CaCuO₂ [P2₁/m] (at 4 gigapascals) was studied in hybrid DFT (HSE06), where its DOS near EF (about ±0.2 eV) equals 0.159 states/eV per atom.
GaGeS3 [P-31m] was studied in rev-vdW-DF2, where its bulk modulus equals 37 GPa.
C₄H₆Se₄ [P2₁/c] was studied in mTASK, where its DOS near EF (about ±0.4 eV) equals 0.141 states/eV per atom.
Measurements on Sr2VO4 (I4/mmm) find a band gap of 0.2 eV (film, optical conductivity). K2NiF4-type Sr₂VO₄ was studied in TPSS, where its calculated E_gap equals 0.00 eV.